First-principles data

Ge₂Te (No. 63) by r2SCAN+rVV10 -> atomic volume 28 A^3/atom
Li10Au3Zn4GaAl2As10 (C2) by HSE06 -> atomic volume 18 A^3/atom
CuCdPt₂O₆ (No. 65) by r2SCAN+rVV10 -> atomic volume 11 A^3/atom
Cd₂HfNbO₆ (No. 148) by HSE06 -> atomic volume 16 A^3/atom
La4Re6O19 (I23) by r²SCAN -> atomic volume 13 A^3/atom
CsAsTeO₆ (No. 149) by r²SCAN -> atomic volume 17 A^3/atom
Al₈Si₁₅As₉ (No. 156) by r²SCAN -> atomic volume 22 A^3/atom
Al₃Si₉O₃N₁₃ (No. 176) by r²SCAN -> atomic volume 11 A^3/atom
tungsten aluminum boride MAB phase by PBEsol -> atomic volume 11 A^3/atom
ScSb₃Te₆ (No. 166) by HSE06+D3 -> atomic volume 30 A^3/atom
Ag2PdPtS4 (Pbam) by HSE06 -> atomic volume 20 A^3/atom
VB₄ (No. 71) by r²SCAN -> atomic volume 8 A^3/atom
pyrite-type magnesium ditelluride by r2SCAN+rVV10 -> atomic volume 29 A^3/atom [measured: volume 28.89 Å³/atom (diffraction)]
Pd₃Zn₄ (No. 71) by r²SCAN -> atomic volume 14 A^3/atom
ZnIn₂GeN₄ (No. 31) by r2SCAN+rVV10 -> atomic volume 13 A^3/atom
Re₂OsIr (No. 187) by r²SCAN -> atomic volume 14 A^3/atom
InS (indium monosulfide) (No. 160) by r2SCAN+rVV10 -> atomic volume 26 A^3/atom [measured: InS (Pnnm): volume 23.29 Å³/atom (diffraction)]
Co₂ZnGa (No. 139) by r²SCAN -> atomic volume 12 A^3/atom
Cs₂HgGeSe₄ (No. 15) by r2SCAN+rVV10 -> atomic volume 34 A^3/atom
KAl₃SnBiSb₃ (No. 156) by r²SCAN -> atomic volume 33 A^3/atom
CoNi₄Zn₂Si₈ (No. 139) by PBEsol -> atomic volume 13 A^3/atom
Ag2BiNi2(AsO4)3 (I41/acd) by r2SCAN+U -> atomic volume 12 A^3/atom
MgZnNbO₂F₃ (No. 31) by r²SCAN -> atomic volume 11 A^3/atom
TlLa₂VMo₂O₁₂ (No. 15) by PBEsol -> atomic volume 14 A^3/atom